First-principles data

Within PBE, SrAl2TiO6 (space group R32) (remark: doubtful: it includes the strain energy of another functional's geometry) is found to have a formation energy of -2.74 eV per atom.

TiCrC2 (space group R-3m) was studied in PET-OMat-S (machine-learned potential), where its volume equals 9.3 Å³ per atom.

Within PBE, V6GeSi (space group Pm-3) (under uniaxial strain of +2.4% in the [001] direction) is found to have a density of 6.322 g/cm³, a mean distance to the nearest neighbour of 2.395 Å, a shortest distance from Si to its first shell of neighbours of 2.623 Å, a longest distance from Si to its first shell of neighbours of 2.668 Å and a mean transverse strain of -0.758 %.

PtCoSi2 (space group Pmn21) was studied in PBEsol, where its formation energy equals -0.69 eV per atom.

ZrTi3O8 (space group P2/m) (-3% (010) biaxial strain, out-of-plane dimension fixed) was studied in r²SCAN, where its lowest optical phonon at the zone centre (negative if imaginary) equals 56.82 cm⁻¹, its mean electronic relative permittivity equals 6.362 and its long-wavelength refractive index (mean over directions) equals 2.522.

GaAlTe3 (space group C2/m) was studied in PBE, where its formation energy equals -0.29 eV per atom.

Within MACE-MPA-0 (machine-learned potential), Ti3VSi4 (space group Pmmm) (+3% biaxial strain in the (010) plane) is found to have an energy relative to the unstrained cell of 8.125 meV/atom and a mean in-plane stress, positive in tension of 1.865 GPa.

Within PBEsol, SnGeTe2 (space group R3m) (+2% isotropic strain within the (0001) plane) is found to have an energy relative to the unstrained cell of 5.407 meV/atom and a mean in-plane stress, positive in tension of 1.523 GPa.

Within PBEsol, Sn5Si3 (space group P-43m) is found to have a volume of 28.8 Å³ per atom.

Within PBEsol, CoNiCu2 (space group Pmm2) is found to have a density of states within about 0.2 eV of the Fermi level of 0.911 states/eV per atom, a spin polarisation near the Fermi level of -54.92 % and a largest spin moment on one atom of 1.662 μB.

Within TPSS, InCrO3 (space group Pna21) (spins alternating (010) planes) is found to have a calculated smallest direct gap of 0.842 eV.

Within PBE+D3(BJ), In2Ga2SSe3 (space group P3m1) (+3% isotropic strain within the (0001) plane) is found to have a volume of 27.2 Å³ per atom.

Within revPBE+D3(BJ), LiGaSe2 (space group R3m) is found to have a volume of 22.2 Å³ per atom. In experiments on LiGaSe2 (Pna21), the volume is 22.98 Å³/atom (diffraction).

Within r²SCAN, TaNbCN (space group P4/mmm) is found to have a density of states within about 0.2 eV of the Fermi level of 0.383 states/eV per atom and a mean Fermi velocity of 8.928 10⁵ m/s.

Within PBEsol, zinc-blende BP (space group F-43m) (+3% biaxial strain in the (001) plane, other dimensions held) (remark: without LO-TO splitting) is found to have a highest zone-center phonon frequency of 765 cm⁻¹. When unstrained BP (zinc blende, F-43m) is measured, the highest zone-centre phonon is 794 cm⁻¹ (300 K, Raman scattering).

hexagonal Ta5Si3 (space group P63/mcm) was studied in MACE-MPA-0 (machine-learned potential), where its volume equals 16.0 Å³ per atom. Measurements on Ta5Si3 (I4/mcm) find a volume of 15.44 Å³/atom (diffraction).

InAl3Sb2As2 (space group Amm2) (keeping the GaAl3Sb2As2 lattice) was studied in PBEsol, where its shear modulus (Hill average) equals 29.56 GPa, its Young's modulus (Hill average) equals 77.96 GPa, its Poisson's ratio (Hill average) equals 0.319, its longitudinal speed of sound in a polycrystal equals 4.855 km/s and its transverse speed of sound in a polycrystal equals 2.503 km/s.

Within PBE, Si2CGe (space group P-4m2) (under uniaxial strain of -3% in the [100] direction) is found to have a volume of 15.2 Å³ per atom.

A free-standing 2D crystal of MoSeTe was studied in r²SCAN (remark: doubtful), where its electron affinity equals 4.40 eV.

Within r²SCAN, Hg3SeTe2 (space group C2221) is found to have an energy relative to the I-4m2 order of -2.770 meV/atom.

YScAlN3 (space group P3m1) was studied in PBE0, where its calculated smallest direct gap equals 3.358 eV.

Within LDA, TaVO5 (space group Pm) is found to have a volume of 11.9 Å³ per atom. When TaVO5 (Pnma) is measured, the volume is 16.19 Å³/atom (diffraction).

Within PBEsol, Sn2PbSi (space group Pmm2) (under uniaxial strain of +1.5% in the [010] direction) is found to have a lattice constant a of 4.440 Å, a lattice constant b of 4.578 Å, a lattice constant c of 6.368 Å, a density of 6.065 g/cm³, a mean distance to the nearest neighbour of 2.708 Å and a shortest distance from Pb to its first shell of neighbours of 2.717 Å.

Within rigid-ion Morse (force field), Ba2SrZr3O9 (space group Pmm2) (remark: doubtful) is found to have a shear modulus (Hill average) of 102.5 GPa, a Young's modulus (Hill average) of 258.6 GPa, a Poisson's ratio (Hill average) of 0.262, a longitudinal speed of sound in a polycrystal of 7.337 km/s, a transverse speed of sound in a polycrystal of 4.169 km/s and an elastic Debye temperature of 564.0 K.

cubic CaMoO3 was studied in PBE, where its density equals 4.954 g/cm³, its mean distance to the nearest neighbour equals 2.139 Å, its lattice constant a equals 3.951 Å and its mean distance from the Ca site to its 12 nearest neighbours equals 2.794 Å. Experiment gives CaMoO3 (perovskite type, Pnma) a density of 5.171 g/cm³ (X-ray cell volume).

Within PBE, PtNi3Ge2Si2 (space group Pm) (-1% biaxial strain in the (001) plane) is found to have a density of states within about 0.2 eV of the Fermi level of 0.349 states/eV per atom, an energy relative to the unstrained cell of 1.841 meV/atom and a mean in-plane stress, positive in tension of -2.119 GPa.

Hf3ZrO8 (space group P-42m) was studied in PBEsol, where its lattice constant a equals 5.036 Å, its lattice constant c equals 5.142 Å, its density equals 9.610 g/cm³, its mean distance to the nearest neighbour equals 2.057 Å and its longest distance from O to its first shell of neighbours equals 2.083 Å.

L12 ZrAl3 (space group Pm-3m) was studied in vdW-DF-cx, where its calculated band gap equals 0.00 eV. Experiment gives ZrAl3 (tetragonal, I4/mmm) a band gap of 0 eV (a metal, no gap).

AlIn2GaN4 (space group Cm) was studied in PBE, where its lattice constant a equals 12.37 Å, its lattice constant b equals 3.360 Å, its lattice constant c equals 5.869 Å, its density equals 5.886 g/cm³, its mean distance to the nearest neighbour equals 1.993 Å and its β of the conventional cell equals 117.9 °.

PtPd5Si3 (space group Amm2) was studied in PET-OMat-S (machine-learned potential), where its shear modulus (Hill average) equals 53.53 GPa, its Young's modulus (Hill average) equals 145.9 GPa, its Poisson's ratio (Hill average) equals 0.363, its longitudinal speed of sound in a polycrystal equals 4.916 km/s, its transverse speed of sound in a polycrystal equals 2.279 km/s and its elastic Debye temperature equals 313.2 K.

Na2Mn3PdO6 (space group P-1) was studied in r²SCAN, where its largest spin moment on one atom equals 3.480 μB.

Rb2YTe2F (space group Cmmm) was studied in MS2 (remark: doubtful: it includes the strain energy of another functional's geometry), where its formation energy equals -1.64 eV per atom.